According to r2SCAN0, Ra₄TeSH₄ (space group #65) has a mean atomic volume of 27 Å³/atom. According to GGA-PBEsol, CsMnInCl₆ (space group #149) has a mean atomic volume of 32 Å³/atom. According to vdW-DF3-opt1, Ni₆Ga₂N (space group #225) has a mean atomic volume of 11 Å³/atom. At the GGA-PBEsol level, Au₃Ag₄In₂ (space group #12) shows a mean atomic volume of 18 Å³/atom. According to GGA-PBEsol, vanadium tetraphosphide (space group #12) has a mean atomic volume of 15 Å³/atom. According to MS2, Nb₄CoIr₃Pb₄ (space group #215) has a mean atomic volume of 20 Å³/atom. At the r²SCAN level, Ga₅AlP₂As₄ (space group #8) shows a mean atomic volume of 22 Å³/atom. According to PET-OMAD-S (machine-learned potential), ordered Hf₀.₅Zr₂.₅CP (space group #38) has a mean atomic volume of 16 Å³/atom. According to SevenNet-0 (machine-learned potential), Ba₂IrO₃ (space group #71) has a mean atomic volume of 18 Å³/atom. At the r²SCAN level, ScCuAg₄ (space group #160) shows a mean atomic volume of 17 Å³/atom. At the r²SCAN level, CsAgBr₃ (space group #139) shows a mean atomic volume of 33 Å³/atom. According to r²SCAN, ErCoC (space group #131) (remark: doubtful) has a mean atomic volume of 15 Å³/atom. According to r²SCAN, GaAl2B2P3N2 (space group Imm2) has a mean atomic volume of 13 Å³/atom. At the PET-MAD-S 1.6 (machine-learned potential) level, Os₃Pd₄ (space group #12) shows a mean atomic volume of 14 Å³/atom. According to EAM (force field), Zr₂AuAg (space group #139) has a mean atomic volume of 21 Å³/atom. At the r²SCAN level, fluorite-type PtSn₂ shows a mean atomic volume of 23 Å³/atom. Measurements on it find a volume of 22.25 Å³/atom (diffraction).